First-principles data

Formula & Symmetry & System & Theory & Remark & Result & observed \\
\hline
SnSiGe2 & P3m1, trigonal & In_Si (site 3 of 3), on 1 of 9 sublattice sites & GGA-PBE & - & cell parameter a 4.210 Å; lattice constant c 20.49 Å; average distance from the dopant site to its 4 nearest neighbors 2.668 Å; atomic volume change ΔΩ/Ω0 1.340 % & - \\
rhombohedral WS2 & - & sheet, 1L & LDA & - & VBM depth below vacuum 5.94 eV & WS2 (R3m): ionisation energy 5.74 eV (film, 1 layer) \\
AlNb2C MAX phase & - & Ga_Al, on 1 of 8 sublattice sites & GGA-PBE & - & substitution energy E_sub -0.01 eV & - \\
MoNb2TiN4 & P-6m2, hexagonal & (11-20) face, 7.3 Å thick film & r²SCAN & - & work function Φ 3.63 eV & - \\
GeSiCSn & R3m, rhombohedral & Ge_i^{0}, 28-atom simulation cell & GGA-PBE & - & density of states within about 0.4 eV of the Fermi energy 0.119 states/eV per atom & - \\
ZnHg4Te5 & Imm2, orthorhombic & (100) face, 6.7 Å thick film & GGA-PBE & - & CBM depth below vacuum 3.85 eV & - \\
ZrZnO3 & R3c, rhombohedral & (11-20) face, 7.9 Å thick film & GGA-PBEsol & - & average distance from each atom to its closest neighbor 1.968 Å; slab thickness between the outermost nuclei 7.360 Å; minimum nearest-neighbour distance 1.854 Å & - \\
GaIn3Se2S2 & P3m1, trigonal & v_S^{0} (site 1 of 2), vs. pure elements, 32 atoms/cell & LDA & doubtful: it includes the strain energy of another functional's geometry & E_form 2.70 eV & - \\